Computed values

| Formula | Symmetry | Case | measured | Method | Remark | Result |
|---|---|---|---|---|---|---|
| Ce2CuRuSi2 | P-4m2 | +1.5% biaxial strain in the (001) plane | - | PBEsol | - | atomic volume 18.8 Å^3/atom |
| Ag3BrI2 | Imm2, No. 44 | - | - | GFN1-xTB (tight binding) | - | compression modulus 40 GPa |
| Ti5Ir | Cmmm | - | - | PBEsol | - | compression modulus 152 GPa |
| Cd3MgZn2Se5Te | Cm | +0.75% shear strain between [100] and [010] | - | PET-OMAD-S (machine-learned potential) | - | strain energy 0.072 meV/atom; shear stress 0.101 GPa |
| Nb4Ag | I4/m, No. 87 | lattice parameters set to Mo4Ag values | - | PBEsol | - | D(E) averaged from about 0.2 eV below to about 0.2 eV above EF 0.928 states/eV per atom; Hill-averaged shear modulus GH 74.90 GPa; aggregate Young's modulus Y (VRH) 205.0 GPa; stiffness matrix element C11 364.5 GPa; stiffness matrix element C12 191.3 GPa; stiffness matrix element C13 220.5 GPa |
| C18H10Cl2N2O4 | P2_1/c, No. 14 | under an applied pressure of 4 GPa | - | r²SCAN+rVV10 | doubtful: a label or description may not fit the structure that was computed | calculated energy gap 0.00 eV |
| delta-TiH2 | Fm-3m | -1% uniaxial strain along [110] | unstrained TiH2 (Fm-3m): volume = 7.42 Å³/atom (diffraction) | LDA | - | atomic volume 6.8 Å^3/atom |
| CoNi2InSb | P-6m2, No. 187 | -1.5% uniaxial deformation along [1-100] | - | PBEsol | - | D(E) averaged from about 0.2 eV below to about 0.2 eV above EF 0.879 states/eV per atom; strain energy 1.558 meV/atom; axial stress under uniaxial loading (tensile positive) -2.255 GPa |
| Cd4Zn2S3Te3 | Cm, No. 8 | biaxial ε∥ = -0.5%, (001) plane | - | PBEsol | doubtful: the gap is so narrow that the bands may be crossed or inverted | calculated energy gap 0.09 eV |
| C8H9NOS | P-1 | at 4.5 GPa | C8H9NOS (P-1) at ambient pressure: volume = 10.35 Å³/atom (223 K, diffraction) | HSE06+D3 | - | atomic volume 8.1 Å^3/atom |
| Ta2MoOs | Fm-3m, No. 225 | lattice parameters set to Ta2MoFe values | - | HSE06 | - | calculated energy gap 0.00 eV |
| InBiSe2 | Cm | - | - | HISS+SOC | doubtful: it includes the strain energy of another functional's geometry | E_rel (reference: R3m ordering, 40% unlike pairs) -28.45 meV/atom |
| MgScAlHfO6 | R3, No. 146 | lattice parameters set to MgAlGaHfO6 values | - | EV93 | - | electron band mass 2.06 m_e |
| TaNbAu8Ag2 | P4/mmm | - | - | PET-OMat-S (machine-learned potential) | - | formation energy from the elements -0.09 eV/atom |
| CaSc2O4 | Fd-3m | - | - | CAM-B3LYP | without LO-TO splitting | highest phonon wavenumber at q = 0 (without LO–TO splitting) 651 cm-1 |
| Ta10Nb3 | P-1, No. 2 | under an applied pressure of 6 GPa | - | PBEsol | - | atomic volume 17.1 Å^3/atom |